{"compound": "hexagonal La2O2S", "space_group": "P-3m1", "system": "+4.5% biaxial strain in the (0001) plane, other dimensions held", "method": "r2SCAN", "lowest optical phonon at the zone centre (negative if imaginary) [cm⁻¹]": 87.88}
{"compound": "La2Mn4RhB4", "space_group": "Fmmm", "method": "mBEEF", "net moment [μB/atom]": 0.65}
{"compound": "Ti4N3", "space_group": "I4/mmm", "system": "at 10 GPa", "method": "PBEsol", "theoretical band gap [eV]": 0.00}
{"compound": "Mo2SSe2Te", "space_group": "P3m1", "system": "+3% biaxial strain in the (0001) plane, other dimensions held", "method": "HSE03", "theoretical smallest direct gap [eV]": 0.543}
{"compound": "BePb3S4", "space_group": "I-42m", "method": "HSE06", "theoretical smallest direct gap [eV]": 0.849, "hole mass (harmonic mean over directions) [m_e]": 0.461}
{"compound": "D022 TaPd3", "space_group": "I4/mmm", "system": "ε_[100] = +2.4%, uniaxial", "experiment": "unstrained TaPd3 (D022, I4/mmm): a = 3.88, c = 7.978 Å", "method": "r2SCAN", "lattice constant c [Å]": 7.972, "density [g/cm³]": 13.54, "mean distance to the nearest neighbour [Å]": 2.765, "shortest distance from Ta to its first shell of neighbours [Å]": 2.762, "longest distance from Ta to its first shell of neighbours [Å]": 2.831, "mean transverse strain [%]": -0.892}
{"compound": "ScTi2FeO6", "space_group": "R3", "method": "SevenNet-l3i5 (machine-learned potential)", "volume [Å³/atom]": 11.0}
{"compound": "DyNb2Al4", "space_group": "I4/mmm", "method": "r2SCAN", "theoretical band gap [eV]": 0.00}
{"compound": "CI2Se4", "space_group": "Pna2_1", "system": "at 2 GPa", "method": "r2SCAN+D3(BJ)", "volume [Å³/atom]": 27.0}
{"compound": "La4RuAg3", "space_group": "Pmm2", "method": "SevenNet-l3i5 (machine-learned potential)", "bulk modulus [GPa]": 53}
{"compound": "CdInAsS", "space_group": "R3m", "method": "r2SCAN", "lowest optical phonon at the zone centre (negative if imaginary) [cm⁻¹]": 43.29}
{"compound": "Fe3CoPtNi7", "space_group": "Pmm2", "method": "optB86b-vdW", "density of states within about 0.4 eV of the Fermi level [states/eV per atom]": 0.895, "spin polarisation near the Fermi level [%]": -57.39, "largest spin moment on one atom [μB]": 2.889}
{"compound": "BaOsN3", "space_group": "Pmc2_1", "system": "using the BaFeN3 cell parameters", "method": "PBEsol", "density of states within about 0.2 eV of the Fermi level [states/eV per atom]": 0.333}
{"compound": "Ba2CuNi3P8", "space_group": "P-4m2", "system": "ε_[110] = -3.6%, uniaxial", "method": "PBEsol+DMFT", "largest lasting moment of a d shell in the paramagnet [μB]": 0.049, "largest instantaneous moment of a d shell [μB]": 0.974, "mass enhancement of the quasiparticles": 1.118}
{"compound": "C3H3ClN2O3", "space_group": "P2_1/m", "method": "r2SCAN+D3(BJ)", "density [g/cm³]": 1.855, "mean distance to the nearest neighbour [Å]": 1.257, "lattice constant a [Å]": 6.680, "lattice constant b [Å]": 6.083, "lattice constant c [Å]": 6.904, "β of the conventional cell [°]": 106.1}
{"compound": "Ta2AlC MAX phase", "experiment": "a = 3.07, c = 13.8 Å (MAX phase), density 11.46 g/cm³", "method": "r2SCAN", "lattice constant a [Å]": 3.075, "lattice constant c [Å]": 13.93, "density [g/cm³]": 11.67, "mean distance to the nearest neighbour [Å]": 2.344, "shortest distance from C to its first shell of neighbours [Å]": 2.177, "longest distance from C to its first shell of neighbours [Å]": 2.177}
{"compound": "Cd3Hg2ZnS6", "space_group": "P3m1", "method": "HSE06", "energy of formation [eV/atom]": -0.58}
{"compound": "HgIn2S4", "space_group": "I-4", "method": "PBEsol+D3", "elastic constant C13 [GPa]": 33.20, "elastic constant C33 [GPa]": 52.21, "elastic constant C44 [GPa]": 26.74, "Poisson's ratio (Hill average)": 0.308, "longitudinal speed of sound in a polycrystal [km/s]": 3.359, "transverse speed of sound in a polycrystal [km/s]": 1.771}
{"compound": "MnCo2Ge", "space_group": "Fm-3m", "system": "-1.6% biaxial strain in the (001) plane", "experiment": "unstrained MnCo2Ge (Fm-3m): saturation moment per atom 1.232 μB", "method": "HSE06", "net moment [μB/atom]": 1.32}
{"compound": "Rb2TiBrCl5", "space_group": "I4mm", "method": "PBEsol", "theoretical band gap [eV]": 1.77}
{"compound": "MgCd5Se3Te3", "space_group": "Pm", "method": "PBEsol", "hole mass (harmonic mean over directions) [m_e]": 0.178}
{"compound": "CdZr3O", "space_group": "Cmcm", "system": "using the MgZr3O cell parameters", "method": "TM", "density of states within about 0.2 eV of the Fermi level [states/eV per atom]": 0.693}
{"compound": "HfTiSnS6", "space_group": "Cm", "method": "r2SCAN+D3(BJ)", "theoretical band gap [eV]": 0.81}
{"compound": "Zr2IrNiGe4", "space_group": "Pm", "system": "ε_[001] = -1.5%, uniaxial", "method": "r2SCAN", "density of states within about 0.2 eV of the Fermi level [states/eV per atom]": 0.322, "energy relative to the unstrained cell [meV/atom]": 1.724, "uniaxial stress, positive in tension [GPa]": -2.022}
{"compound": "ordered Si0.4Ge0.6", "space_group": "R3m", "system": "at 4.5 GPa", "experiment": "Si0.4Ge0.6 (alloy, amorphous): optical gap 1.41 eV (film, hydrogenated alloy)", "method": "TM", "theoretical band gap [eV]": 0.41}
{"compound": "SiBr4", "space_group": "I-43m", "method": "r2SCAN+D3(BJ)", "onset of strong absorption (10 per μm) [eV]": 5.386, "reflectance at 589 nm [%]": 7.657, "refractive index at 589 nm": 1.765, "extinction coefficient at 589 nm": 0.000, "refractive index at 193 nm": 2.218, "extinction coefficient at 193 nm": 0.590}
{"compound": "SnMn3STe3", "space_group": "P3m1", "method": "PBEsol", "volume [Å³/atom]": 30.3}
{"compound": "PbGa2Te4", "space_group": "Cccm", "method": "r2SCAN", "energy of formation [eV/atom]": -0.42}
{"compound": "SrMgPd4Sn2", "space_group": "R-3m", "method": "OFR2", "density of states within about 0.2 eV of the Fermi level [states/eV per atom]": 0.445}
{"compound": "Zn2BeCd3Se6", "space_group": "P3m1", "method": "PBEsol", "volume [Å³/atom]": 24.3}
{"compound": "Ga2HfO5", "space_group": "Cmcm", "method": "HSE06", "onset of strong absorption (10 per μm) [eV]": 6.271, "reflectance at 589 nm [%]": 9.339, "refractive index at 589 nm": 1.880, "extinction coefficient at 589 nm": 0.000, "refractive index at 193 nm": 2.350, "extinction coefficient at 193 nm": 0.184}
{"compound": "BaAu", "space_group": "Pnma", "experiment": "volume 32.83 Å³/atom (diffraction)", "method": "PBEsol", "volume [Å³/atom]": 32.2}